Simulation summary

With r2SCAN meta-GGA, we obtain for Cu3Au-type MnNi₃ a volume of 11.2 Å³/atom. As measured, it has a volume of 11.60 Å³/atom (diffraction).